First-principles data

Formula & Symmetry & System & Theory & Remark & Result & experiment \\
\hline
ordered RbAgSe$_{0.5}$Te$_{0.5}$ & P$\bar{6}$m2 & - & r²SCAN & - & crystal density 5.107 g cm⁻³; average nearest-neighbour interatomic distance 3.021 Å; a 4.702 Å; unit-cell parameter c 10.08 Å; average distance from the Rb site to its 12 nearest neighbors 3.704 Å & - \\
AuInO$_6$Sc$_2$ & P$\bar{1}$ & - & MACE-MPA-0 (machine-learned potential) & - & volume per atom 12.2 Å3/atom & - \\
LaAg2Al3 & P6/mmm & - & HSE & - & density of states within about 0.2 eV of the Fermi energy 0.201 states/eV per atom & - \\
CoIrV & P6$_3$/mmc & +1.5% biaxial strain in the (0001) plane & r²SCAN & - & volume per atom 12.6 Å3/atom & - \\
CdCuInS$_3$ & Cm & - & mBJ & - & calculated lowest direct bandgap 0.569 eV & - \\
RbScZnBr3Cl3 & P1 & - & GGA-PBEsol & doubtful & harmonic mean of the directional hole effective masses 2.014 mₑ & - \\
AuIn$_6$Pd$_3$Pt$_2$ & Immm & - & PET-OMat-S (machine-learned potential) & - & aggregate shear-wave velocity V$_S$ 1.457 km/s; Debye temperature from elastic constants 185.2 K & - \\
MgAuCuSn & F-43m & on the lattice of MgNiCuSn & BEEF-vdW & - & lowest ω$_{opt}$(Γ) (< 0 if imaginary) 116.9 cm^-1 & - \\
AgAl$_3$As$_2$Se$_2$ & P$\bar{4}$m2 & - & GGA-PBEsol & - & lowest ω$_{opt}$(Γ) (< 0 if imaginary) 35.71 cm^-1 & - \\
InNaO$_4$Pb & I$\bar{4}$ & - & GGA-PBEsol & - & harmonic mean of the directional hole effective masses 1.157 mₑ; G$_{Hill}$ 8.70 GPa; Young's modulus (Voigt–Reuss–Hill average) 23.86 GPa; elastic constant C$_{11}$ 45.72 GPa; elastic constant C$_{12}$ 31.57 GPa & - \\
PbS$_2$Te$_2$Zn$_3$ & R3m & - & vdW-DF-cx & - & volume per atom 26.3 Å3/atom & - \\
ordered CdS$_{0.25}$Se$_{0.5}$Te$_{0.25}$ & Pmm2 & - & MACE-MPA-0 (machine-learned potential) & without LO-TO splitting & top zone-centre optical mode 238 cm^-1 & - \\
PbCd3SeTe3 & Pmm2 & - & EV93 & - & CBM effective mass 0.30 mₑ & - \\
AlNaSe$_4$Sn & I$\bar{4}$ & - & MS1 & doubtful & harmonic mean of the directional hole effective masses 2.049 mₑ & - \\
CuO$_6$V$_2$ & P$\bar{1}$ & -1% uniaxial strain along [001] & MACE-MPA-0+D3(BJ) (machine-learned potential) & - & energy difference ΔE with respect to the unstrained lattice 0.229 meV/atom; stress along the uniaxial loading direction (positive for tension) -0.625 GPa & - \\
ScGeTe & P4/nmm & - & r²SCAN & - & calculated band-gap energy 0.00 eV & - \\
ordered Mg$_{0.2}$Hg$_{0.8}$Se & I$\bar{4}$m2 & on the lattice of MgHg4S5 & HSE & - & calculated lowest direct bandgap 0.683 eV & - \\
HgSe & P3$_2$21 & -1.5% uniaxial strain along [1-100] & HSE & - & a 4.489 Å; unit-cell parameter c 9.946 Å; crystal density 7.948 g cm⁻³; average nearest-neighbour interatomic distance 2.487 Å; minimum distance from Se to its nearest neighbors 2.486 Å; distance from Se to its farthest first-shell neighbor 2.489 Å & unstrained HgSe (tiemannite, F-43m): density = 8.266 g/cm³ \\
CuHfNi$_3$Zn & R3m & - & N12 & - & density of states within about 0.2 eV of the Fermi energy 0.603 states/eV per atom & - \\
NaNb3O8 & C2/c & - & r2SCAN+D3(BJ) & - & volume per atom 12.1 Å3/atom & NaNb3O8 (Pmmn): volume = 14.05 Å³/atom (diffraction) \\
SrSc2O4 & C2/m & - & optB88-vdW & doubtful: it includes the strain energy of another functional's geometry & formation energy per atom -3.50 eV/atom & - \\
AsMg$_2$Pd$_3$ & C2/m & - & r²SCAN & - & density of states within about 0.4 eV of the Fermi energy 0.340 states/eV per atom; highest zone-center phonon frequency of the computed cell 290.5 cm^-1 & - \\
Hf$_2$Sn & I4/mmm & - & r²SCAN & without LO-TO splitting & top zone-centre optical mode 157 cm^-1 & - \\
ordered CuIn$_{0.5}$Al$_{0.5}$Te$_2$ & I$\bar{4}$2m & - & DFT-LDA & doubtful: it includes the strain energy of another functional's geometry & formation energy per atom -0.25 eV/atom & - \\
CsNa4CuO2Se & P4/mmm & - & r2SCAN+D3(BJ) & - & lowest ω$_{opt}$(Γ) (< 0 if imaginary) 35.60 cm^-1; mean clamped-ion dielectric constant 3.550; zero-frequency electronic refractive index (directional average) 1.884 & - \\
ordered Sn$_{0.375}$Si$_{0.125}$Ge$_{0.5}$ & Amm2 & +1% biaxial strain in the (100) plane, other dimensions held & r²SCAN & - & density of states within about 0.2 eV of the Fermi energy 0.054 states/eV per atom; energy difference ΔE with respect to the unstrained lattice 2.406 meV/atom; average of the two in-plane principal stresses (tension taken as positive) 1.367 GPa & - \\
Ga$_5$NP$_4$ & Imm2 & - & GGA-PBEsol & without LO-TO splitting & top zone-centre optical mode 571 cm^-1 & - \\
Te$_2$Y & P4/nmm & - & GGA-PBEsol & doubtful & density of states within about 0.4 eV of the Fermi energy 0.186 states/eV per atom & - \\
CMgN$_2$ & P6$_3$/mmc & - & r²SCAN & - & calculated lowest direct bandgap 4.541 eV & - \\
Cu3AsTe2Se2 & C2 & - & MS1 & - & volume per atom 23.6 Å3/atom & - \\
TaMo2 & Cmme & - & PET-OMat-S (machine-learned potential) & - & formation energy per atom -0.04 eV/atom & - \\
Al$_3$La$_2$Zn & R$\bar{3}$m & on the lattice of Sc2ZnAl3 & GGA-PBEsol & - & lowest ω$_{opt}$(Γ) (< 0 if imaginary) 128.6 cm^-1 & - \\